Simulation summary

Ni₅GeO₄(BO₃)₂ (space group Pnma, #62); r2SCAN+U; density 5.46 g/cm³; energy above competing phases -25 meV/atom
NaSrCu intermetallic (space group P3̄m1, #164); r2SCAN, quasi-harmonic to first order; mean linear thermal expansion at 300 K by r2SCAN 26.0 10⁻⁶/K; mean Grüneisen parameter at 300 K by r2SCAN 0.79; thermal pressure coefficient at 300 K by r2SCAN 0.91 MPa/K
ZnIn2SnP4 (space group I-42m), temperature: 300, mass of: Zn, mass: 24.3; Boltzmann equation in r2SCAN+rVV10, with Zn's mass set to 24.3; share of the lattice thermal conductivity that is tunnelling between modes at 300 K by the Boltzmann equation in r2SCAN, with one element's mass changed 0.20 %; share of the heat-carrying phonons' scattering that is by four-phonon collisions at 300 K by the Boltzmann equation in r2SCAN, with one element's mass changed 20.2 %; free path beyond which half of the heat is carried at 300 K by the Boltzmann equation in r2SCAN, with one element's mass changed 402.4 nm; lattice thermal conductivity along a at 300 K by the Boltzmann equation in r2SCAN, with one element's mass changed 31.89 W/(m K); lattice thermal conductivity along b at 300 K by the Boltzmann equation in r2SCAN, with one element's mass changed 31.89 W/(m K); lattice thermal conductivity along c at 300 K by the Boltzmann equation in r2SCAN, with one element's mass changed 30.71 W/(m K)
tin(II) tetrachloroaluminate (Al₂SnCl₈) (space group C2/c, #15), (201) surface plane; r2SCAN+rVV10; surface energy 0.1 J/m2
wurtzite-stannite CZGeS; DFT-r2SCAN; lattice thermal conductivity along a at 300 K by the Boltzmann equation in r2SCAN 8.95 W/(m K); lattice thermal conductivity along b at 300 K by the Boltzmann equation in r2SCAN 7.57 W/(m K); lattice thermal conductivity along c at 300 K by the Boltzmann equation in r2SCAN 9.20 W/(m K); free path beyond which half of the heat is carried at 300 K by the Boltzmann equation in r2SCAN 172.6 nm; mean lattice thermal conductivity with one isotope of each element at 300 K by the Boltzmann equation in r2SCAN 8.67 W/(m K); share of the heat-carrying phonons' scattering that is by four-phonon collisions at 300 K by the Boltzmann equation in r2SCAN 13.9 %
Cs₂MnSnTe₄ (cesium manganese tin telluride) (space group Fddd, #70); derived from Berry phases for the Born charges (r2SCAN+rVV10); mean Born charge of Sn 2.49 e
MgHg₂Se₃ (magnesium mercury selenide) (space group Imm2, #44); r2SCAN+rVV10; volume 28 Å³/atom
Ga₃AlN₄ (gallium aluminum nitride) (space group Pmn2₁, #31), (230) surface plane; DFT-r2SCAN; surface energy 2.1 J/m2
ZrOTe (space group P4/nmm), temperature: 300; Boltzmann equation in PET-MAD, on a structure that the potential relaxed and DFT didn't; mean lattice thermal conductivity at 300 K by the Boltzmann equation in a learned potential 8.72 W/(m K); lattice thermal conductivity in its best direction at 300 K by the Boltzmann equation in a learned potential 12.59 W/(m K); lattice thermal conductivity in its worst direction at 300 K by the Boltzmann equation in a learned potential 0.97 W/(m K); ratio of the best direction's lattice thermal conductivity to the worst's at 300 K by the Boltzmann equation in a learned potential 12.92; mean lattice thermal conductivity with one isotope of each element at 300 K by the Boltzmann equation in a learned potential 8.87 W/(m K); mean width of the phonons, as a share of their frequency, at 300 K by the Boltzmann equation in a learned potential 2.05 %
Hf₃AlB₈ (hafnium aluminum boride) (space group P6/mmm, #191); DFT-r2SCAN; shear modulus 167 GPa; Young's modulus 405 GPa
ZrTi2O (space group Cmmm), (021) surface; DFT-r2SCAN; work function 3.7 eV
Sr₂Rh₃Ga intermetallic (space group R3̄m, #166); DFT-r2SCAN; volume 19 Å³/atom
Pd5InAl2 (space group I4/mmm); DFT-r2SCAN; ratio of the second-greatest to the greatest of the three principal plasma energies 0.84; share of sunlight that a flat surface absorbs 34 %; transmittance of daylight through a film 10 nm thick 35 %; plasmonic quality −ε1/ε2 at 633 nm 0.70; reflectance at 633 nm 64 %; contrast of the reflectance between polarisations at 633 nm 5 points
InHf₃N₂ (indium hafnium nitride) (space group P6̄m2, #187); r2SCAN, from the Fermi surface; mean plasma frequency 3.26 eV
K₂Hg₃Ge₂S₈ (space group C2, #5); r2SCAN+rVV10; volume 26 Å³/atom; vs lab value: volume = 25.76 Å³/atom (293 K, diffraction)
Bi₂AsS₂ (space group C2/m, #12); strained cells' stresses (r2SCAN+rVV10); longitudinal modulus, as AMSET was given it 69 GPa
Au6Zn8Sn (space group R-3), (11-23) surface; DFT-r2SCAN; surface energy 0.6 J/m2
GaAlSe₃ (gallium aluminum selenide) (space group Cc, #9); DFT-r2SCAN; lattice thermal conductivity along a at 300 K by the Boltzmann equation in r2SCAN 6.31 W/(m K); lattice thermal conductivity along b at 300 K by the Boltzmann equation in r2SCAN 5.15 W/(m K); lattice thermal conductivity along c at 300 K by the Boltzmann equation in r2SCAN 7.14 W/(m K); free path beyond which half of the heat is carried at 300 K by the Boltzmann equation in r2SCAN 95.3 nm; mean lattice thermal conductivity with one isotope of each element at 300 K by the Boltzmann equation in r2SCAN 6.25 W/(m K); share of the heat-carrying phonons' scattering that is by four-phonon collisions at 300 K by the Boltzmann equation in r2SCAN 8.8 %
Sc₃Bi₂Te (scandium bismuth telluride) (space group I4/mmm, #139); the bands' velocities (r2SCAN, with PBEsol's spin-orbit correction); plasma energy in r2SCAN, with any correction for spin-orbit coupling 3.41 eV
Sr₂Cu₂ZrSe₅ (strontium copper zirconium selenide) (space group C2/m, #12); DFT-HSE06; volume 24 Å³/atom
Ca₂Ga₂Br (calcium gallium bromide) (space group P6₃/mmc, #194); rev-vdW-DF2; net magnetic moment 0.0 μB/atom
HfRhPd4 (space group Cmmm); DFT-r2SCAN; formation energy -0.6 eV/atom
RbLa3Se4 (space group P63/mmc); DFT-r2SCAN; phonon-limited resistivity at 300 K along the best direction in r2SCAN 53.02 μΩ cm
ZnP (space group Pbca); DFT-HSE06; calculated band gap 1.4 eV
MgGa₂GeN₄ (space group I4̄2m, #121); r2SCAN with independent particles and G0W0's gap, at long wavelengths; long-wave birefringence by independent particles 0.016; long-wave refractive index by independent particles 2.14
Ba₃NiO₄ (barium nickel oxide) (space group R3c, #161); DFT-r2SCAN; volume 18 Å³/atom
Y₃PbC (yttrium lead carbide) (space group Pm3̄m, #221); DFT-r2SCAN; net magnetic moment 0.0 μB/atom
MnGaSn intermetallic (space group I4/mmm, #139), (001) surface plane; DFT-r2SCAN; surface energy 0.8 J/m2
SrPdTeO₆ (space group P3̄1c, #163), temperature: 300; r2SCAN+rVV10; lattice thermal conductivity in its best direction at 300 K by the Boltzmann equation in r2SCAN 11.69 W/(m K); mean lattice thermal conductivity with one isotope of each element at 300 K by the Boltzmann equation in r2SCAN 9.55 W/(m K); share of the heat-carrying phonons' scattering that is by four-phonon collisions at 300 K by the Boltzmann equation in r2SCAN 3.9 %; free path beyond which half of the heat is carried at 300 K by the Boltzmann equation in r2SCAN 30.9 nm; lattice thermal conductivity along a at 300 K by the Boltzmann equation in r2SCAN 11.69 W/(m K); lattice thermal conductivity along b at 300 K by the Boltzmann equation in r2SCAN 11.69 W/(m K)
MgCd₂S₃ (magnesium cadmium sulfide) (space group Cmc2₁, #36); DFT-r2SCAN; lattice thermal conductivity along a at 300 K by the Boltzmann equation in r2SCAN 6.34 W/(m K); lattice thermal conductivity along b at 300 K by the Boltzmann equation in r2SCAN 6.78 W/(m K); lattice thermal conductivity along c at 300 K by the Boltzmann equation in r2SCAN 7.57 W/(m K); free path beyond which half of the heat is carried at 300 K by the Boltzmann equation in r2SCAN 185.3 nm; mean lattice thermal conductivity with one isotope of each element at 300 K by the Boltzmann equation in r2SCAN 7.04 W/(m K); share of the heat-carrying phonons' scattering that is by four-phonon collisions at 300 K by the Boltzmann equation in r2SCAN 17.5 %
γ-SeO2 (space group Pmc21); HSE06+D3; calculated least direct gap 5.50 eV; density 4.38 g/cm³; energy above competing phases 9 meV/atom; vs lab value: SeO2 (downeyite, P42/mbc): density = 4.161 g/cm³ (X-ray)
CaHgZn₂S₄ (calcium mercury zinc sulfide) (space group I4̄2m, #121); DFT-r2SCAN; density 4.41 g/cm³; energy above competing phases 132 meV/atom; cohesive energy 3.19 eV/atom